RuTiO3 [R3c] (under 7.5 GPa) was studied in GGA-PBEsol, where its cell volume per atom equals 9.7 Å3/atom.
Within PBE+D3(BJ), In3GaSe3S [P3m1] (at 2 GPa) is found to have a lowest optical-branch frequency at the BZ center (negative for an imaginary mode) of 24.92 1/cm.
Within GGA-PBEsol, CuCo [P-6m2] is found to have a magnetic moment per atom of 0.79 μ_B/atom.
manganese aluminium boride MAB phase was studied in GGA-PBE, where its cell volume per atom equals 9.1 Å3/atom. Measurements on it find a volume of 9.35 Å³/atom (diffraction).